First-principles data

Cu1 Ni3 Pt4 (P4/mmm, no. 123), uniaxial strain ε = +1% along [001]
functional: r²SCAN
net moment: 0.52 μB/atom

Ni1 Pb1 Pr1 Rh1 Sb1 (P4/nmm, no. 129)
functional: PBEsol
net moment: 0.47 μB/atom

GdCo2Ge2 (I4/mmm)
functional: PBEsol+U+SOC
net moment: 0.00 μB/atom

B1 Fe3 (Pnma, no. 62)
functional: TM
net moment: 1.47 μB/atom

HgMn6Te7 (I-4m2), on the lattice of HgZn6Te7
functional: r²SCAN
net moment: 2.14 μB/atom

As1 Ba1 Mn2 P1 (I4mm, no. 107)
functional: r²SCAN
net moment: 0.81 μB/atom

Cr1 S4 Se2 V2 (P3m1, no. 156), (0001)-plane biaxial strain: +2.25%, cell clamped out of plane
functional: r2SCAN-L
net moment: 0.42 μB/atom

UAsTe (I4/mmm)
functional: LDA (VWN)
net moment: 0.63 μB/atom
measured: saturation moment per atom = 0.43 μB (magnetization)

PuRhIn (P-62m)
functional: r²SCAN
remark: not the ground state
net moment: 1.75 μB/atom

UO2Br (Cmcm)
functional: HSE06+D3(BJ)
net moment: 0.25 μB/atom

Ba2 Cr2 Cu2 S5 Te1 (Pm, no. 6)
functional: HSEsol
net moment: 0.50 μB/atom

U2Cu4P5 (I4/mmm)
functional: PBEsol
net moment: 0.25 μB/atom

Co5 Fe7 Ni1 Pt1 (P4mm, no. 99), at 5 gigapascals
functional: OFR2
net moment: 2.13 μB/atom

Fe1 Ir4 Sn1 Zn2 (P4/mmm, no. 123)
functional: v2-sregTM
net moment: 0.54 μB/atom

As1 U1 (Pm-3m, no. 221)
functional: PBEsol
net moment: 1.32 μB/atom

Cd1 Mn1 Pt2 (P4/mmm, no. 123)
functional: LDA
net moment: 0.00 μB/atom

Sr3Fe3Si2SbO14 (P321), spins up-up-down
functional: PBEsol
net moment: 0.22 μB/atom

Cu1 Dy1 Ge2 Ni1 (I-4m2, no. 119), uniaxial strain ε = -3% along [100]
functional: PBEsol
net moment: 0.95 μB/atom

alpha-O, at 3 gigapascals
functional: HISS
net moment: 1.00 μB/atom

Co3 Ni9 O16 (P-4m2, no. 115)
functional: PBE+U
net moment: 0.11 μB/atom

Co1 Fe2 Mn3 (P2/m, no. 10), at the lattice parameters of Fe<sub>2</sub>CoPt<sub>3</sub>
functional: LDA
remark: doubtful
net moment: 0.15 μB/atom

FeRh2In3 (P4/mmm)
functional: HSE06
remark: not the ground state
net moment: 0.38 μB/atom

CoPd4Zn (P4/mmm)
functional: HSE06
net moment: 0.48 μB/atom

Co1 Pt2 (Immm, no. 71), UUDD spin arrangement
functional: r²SCAN
net moment: 0.00 μB/atom

Ba3 Ca1 Ir2 O8 (P-3m1, no. 164)
functional: MS-B86bl
net moment: 0.12 μB/atom

Co1 Pd5 (Cmmm, no. 65), up-up-down magnetic order
functional: PBEsol
net moment: 0.21 μB/atom

Ca1 Mn1 Sb2 (P4/nmm, no. 129)
functional: LAK
net moment: 0.00 μB/atom

As1 Fe1 Nb1 (P-62m, no. 189)
functional: PBEsol+SOC
remark: not the ground state
net moment: 0.16 μB/atom

Au1 Cr1 Se4 (P2/m, no. 10), up-up-down magnetic order
functional: LDA
net moment: 0.15 μB/atom

Mo1 O6 V2 (P-31m, no. 162)
functional: MS-PBEl
net moment: 0.44 μB/atom

Fe8 Mn1 Pd3 (Pmmm, no. 47)
functional: LDA
net moment: 2.13 μB/atom

Co1 Fe4 Ni1 Pd2 (I4/mmm, no. 139)
functional: HSE06
net moment: 1.97 μB/atom